DFT results

r2SCAN run on Hf10PbSi (space group C2/m), on the lattice of Ti10PbSi finished: average nearest-neighbour interatomic distance = 2.778 Å, mean distance between the hafnium site and the 12 closest atoms = 2.903 Å
r2SCAN+SOC run on Ag2HfCl6 (space group R-3) (remark: doubtful) finished: hole eff. mass (directional harmonic avg.) = 4.697 m_e
rVV10 run on Sn3GeS4 (space group No. 6) finished: bulk modulus B0 = 31 GPa
LC-ωPBE run on Rb2VF4 (space group I4/mmm), -1% biaxial strain in the (001) plane finished: largest on-site spin moment = 2.433 μ_B, elastic strain energy = 1.257 meV/atom, mean in-plane normal stress in the tension-positive convention = -1.178 GPa
MACE-MPA-0 (machine-learned potential) run on Ni2Co2AgNb (space group No. 44) finished: arithmetic mean of the Voigt and Reuss shear moduli = 89.21 GPa, isotropic Young's modulus in the Voigt–Reuss–Hill (VRH) scheme = 233.3 GPa, frequency of the highest optical mode at Γ in the computed cell = 316.0 cm-1, mixing enthalpy with respect to F-43m NbAgCo4 and F-43m NbAgNi4 = 12.94 meV/atom, Voigt-Reuss-Hill Poisson ratio ν_VRH = 0.308, longitudinal sound velocity vl (polycrystalline) = 5.853 km/s
PET-MAD-S 1.6 (machine-learned potential) run on Cu2InAlSeS3 (space group P1) finished: formation energy = -0.78 eV per atom
PBEsol run on fcc Ca finished: volume = 40.6 Å³/atom [observed: volume 43.34 Å³/atom (diffraction)]
HSE06 run on PdNiBa2O6 (space group No. 156) finished: calculated band gap = 3.00 eV
PBEsol run on Ge4STe3 (space group No. 166) finished: volume = 23.9 Å³/atom
HSE12s run on alpha-IrV finished: volume = 13.3 Å³/atom [observed: volume 13.67 Å³/atom (diffraction)]
PBEsol run on AgRb3O2 (space group No. 72) finished: formation energy = -0.88 eV per atom
PBEsol run on LaCO3F (space group No. 189), +1.2% shear strain between [0001] and [11-20] finished: lowest q = 0 optical phonon frequency ν_opt (minus sign if imaginary) = 53.36 cm-1, direction-averaged optical dielectric constant = 3.364, directionally averaged long-wavelength refractive index = 1.834
HSE06 run on AlIn3SbAs3 (space group No. 6) finished: mean interatomic distance between arsenic and its 4 nearest neighbouring atoms = 2.613 Å, mean interatomic distance between antimony and its 4 nearest neighbouring atoms = 2.754 Å
GFN1-xTB (tight binding) run on Ti2MgO4 spinel (space group No. 227), +2% uniaxial strain along [001] finished: volume = 9.3 Å³/atom
PET-OMat-S (machine-learned potential) run on ferroelectric NbLiO3 (space group No. 161), at 6 GPa finished: lattice thermal conductivity at 300 K, averaged over x, y and z = 5.469 W/m-K, phonon thermal conductivity κph in the plane normal to c at 300 K = 4.896 W/m-K, c-axis lattice thermal conductivity at 300 K = 6.615 W/m-K, lattice thermal conductivity (κxx + κyy + κzz)/3 at 300 K with one isotope per element = 5.481 W/m-K [observed: NbLiO3 (R3c) at ambient pressure: thermal conductivity 4.18 W/(m K), thermal conductivity 4.5 W/(m K) (single crystal, in the basal plane, 300 K), thermal conductivity 4.4 W/(m K) (single crystal, along c, 300 K)]
PBEsol run on Mg3SrO4 (space group No. 65) finished: Debye temperature ΘD from the average sound velocity = 655.6 K
rev-vdW-DF2 run on Pd3ScMg2 (space group No. 123), -1.5% uniaxial strain along [110] finished: DOS near EF (about ±0.2 eV) = 0.448 states/eV per atom, stress along the uniaxial loading direction (positive for tension) = -2.050 GPa
PBEsol run on Ag4LuLa3O4 (space group No. 107) finished: volume = 19.6 Å³/atom
PBEsol run on TiAl3-type Pd3Ta finished: DOS near EF (about ±0.2 eV) = 0.354 states/eV per atom, average Fermi velocity = 5.319 10⁵ m/s, Drude ħω_p (rms average over x, y and z) = 4.472 eV, ωp (basal plane) = 4.662 eV, intraband plasma energy for polarisation parallel to the c axis = 4.065 eV, orientationally averaged ρλ figure of merit = 14.87 10⁻¹⁶ Ω m²
r2SCAN run on AgLiZnTe2 (space group P3m1) finished: formation energy = -0.51 eV per atom
r2SCAN run on AlGa4P5 (space group No. 160) (remark: without LO-TO splitting) finished: highest-frequency Γ mode without LO–TO splitting = 459 cm-1
r2SCAN run on InAgTi6 (space group No. 200) finished: formation energy = -0.08 eV per atom
r2SCAN run on Al2RhRu (space group No. 123) finished: elastic tensor component C13 = 138.3 GPa, elastic tensor component C33 = 381.6 GPa, elastic tensor component C44 = 130.1 GPa, Voigt-Reuss-Hill Poisson ratio ν_VRH = 0.257, longitudinal sound velocity vl (polycrystalline) = 6.943 km/s, polycrystalline transverse sound velocity = 3.971 km/s
HSE06 run on InAuPt (space group No. 74) finished: lowest q = 0 optical phonon frequency ν_opt (minus sign if imaginary) = 38.43 cm-1